Simulation summary

ZrPtGe in P-43m
functional: DFT-PBEsol
atomic volume: 20.2 Å3/atom
expt.: ZrPtGe (Pnma): volume 16.91 Å³/atom (295 K, diffraction)

trigonal LiCuFBr in No. 156
functional: DFT-PBEsol
atomic volume: 17.4 Å3/atom

rhombohedral Ti₂CN in No. 166, at a pressure of 5 GPa
functional: r2SCAN+rVV10
atomic volume: 9.6 Å3/atom

monoclinic SnGe₇S₂Se₆ in No. 6
functional: rev-vdW-DF2
atomic volume: 23.4 Å3/atom

WC-type MoN in No. 187
functional: BLYP
atomic volume: 10.7 Å3/atom
expt.: MoN (P63mc): volume 10.01 Å³/atom (diffraction)

orthorhombic AlB₃N₄ in No. 25, at a pressure of 4 GPa
functional: PBE+D3(BJ)
atomic volume: 9.1 Å3/atom

Na3CaLuSe4 in P-43m
functional: SevenNet-l3i5 (machine-learned potential)
atomic volume: 30.7 Å3/atom

CuScO2 in P-6m2
functional: DFT-PBEsol
atomic volume: 12.0 Å3/atom
expt.: CuScO2 (P63/mmc): volume 12.78 Å³/atom (200 K, diffraction)